First-principles data

IrGe$_4$ in #152, -4.5% biaxial (0001) strain at constant perpendicular cell length
functional: r²SCAN
average nearest-neighbour interatomic distance: 2.485 Å
minimum distance from Ir to its nearest neighbors: 2.469 Å
longest center-to-vertex distance in the Ir coordination polyhedron: 2.537 Å

HfLaP$_2$ in #166
functional: LDA
DOS within ~0.2 eV of E$_F$: 0.371 states/eV per atom
average Fermi velocity: 6.411 10⁵ m/s

Zn$_7$Ni in #225
functional: r²SCAN
DOS within ~0.2 eV of E$_F$: 0.235 states/eV per atom

Al$_2$NiRhFe$_2$Ti$_2$ in #115
functional: HSE06
remark: doubtful
DOS within ~0.2 eV of E$_F$: 0.349 states/eV per atom

Pb2CaNAs in P4/mmm
functional: LDA
DOS within ~0.2 eV of E$_F$: 0.391 states/eV per atom

MnGaLi$_2$Se$_4$ in #10
functional: r²SCAN
formation energy: -0.96 eV atom⁻¹

SnY$_2$ZnN$_4$ in #121
functional: SevenNet-0 (machine-learned potential)
shear modulus (VRH average): 34.58 GPa
Young's modulus (Voigt–Reuss–Hill average): 93.89 GPa
elastic modulus C$_{11}$: 151.0 GPa
elastic modulus C$_{12}$: 97.36 GPa
elastic modulus C$_{13}$: 95.51 GPa
elastic modulus C$_{33}$: 120.8 GPa

Cd$_2$Zn$_4$Mo in #139
functional: r²SCAN
volumetric mass density: 7.782 g/cm3
average nearest-neighbour interatomic distance: 2.794 Å
cell length a: 5.628 Å
c: 7.846 Å
average nearest-neighbor distance at the 12-coordinate Mo site: 2.801 Å

TlAuCl$_4$ in #12
functional: r²SCAN+rVV10
theoretical minimum direct energy gap: 1.480 eV

ZnCu$_2$LiSc$_4$ in #166
functional: LDA
DOS within ~0.2 eV of E$_F$: 1.004 states/eV per atom

CaTl2Bi2 in P63/mmc
functional: GGA-PBEsol
K$_0$: 30 GPa

HfNi$_6$Ge$_4$ in #187
functional: WC
DOS within ~0.4 eV of E$_F$: 0.510 states/eV per atom

Sb2AsTe in R-3m, on the lattice of Bi2AsTe
functional: GGA-PBEsol
remark: doubtful
DOS within ~0.2 eV of E$_F$: 0.638 states/eV per atom
average Fermi velocity: 9.071 10⁵ m/s

SnC$_9$Si$_2$ in #115
functional: EV93
DOS within ~0.4 eV of E$_F$: 0.047 states/eV per atom

Na3Nb2S11 in C2/c
functional: GGA-PBEsol
average distance from the Na site to the atoms in its nearest-neighbour shell: 3.341 Å

mu-Fe$_6$Ta$_7$
functional: GGA-PBEsol
DOS within ~0.4 eV of E$_F$: 1.068 states/eV per atom
spin polarization P close to the Fermi level: -12.50 %
maximum spin magnetic moment on a single atom: 1.210 Bohr magnetons

NbHf$_4$C$_5$ in #87
functional: HISS
theoretical bandgap: 0.00 eV

AgTeS$_2$ in #31, pressurized to 2 GPa
functional: r²SCAN+D3(BJ)-ATM
DOS within ~0.2 eV of E$_F$: 0.211 states/eV per atom

MnCu$_2$SbS$_4$ in #42, ↑↑ spin arrangement
functional: BEEF-vdW
atomic volume: 21.5 A^3/atom

In6P3AsSb2 in P3m1, +2% uniaxial strain along [0001]
functional: r²SCAN
energy difference ΔE with respect to the unstrained lattice: 3.400 meV/atom
uniaxial stress (tension positive): 1.869 GPa

Sn$_6$Cu$_3$Ni$_2$Co in #156
functional: r²SCAN
volumetric mass density: 8.431 g/cm3
average nearest-neighbour interatomic distance: 2.566 Å
cell length a: 4.008 Å
c: 15.28 Å
average nearest-neighbor distance at the 8-coordinate Ni site: 2.588 Å

Pd$_2$BaSb$_2$ in #139, +3.6% strain along [100], no Poisson relaxation
functional: HSEsol
DOS within ~0.2 eV of E$_F$: 0.367 states/eV per atom

C6H13ClN2 in Cmc21
functional: LDA
atomic volume: 7.3 A^3/atom
lab value: volume = 8.63 Å³/atom (295 K, diffraction)

Ni$_2$Mn$_3$PtFe$_2$ in #160
functional: r²SCAN
DOS within ~0.2 eV of E$_F$: 0.677 states/eV per atom
spin polarization P close to the Fermi level: -52.32 %
maximum spin magnetic moment on a single atom: 3.769 Bohr magnetons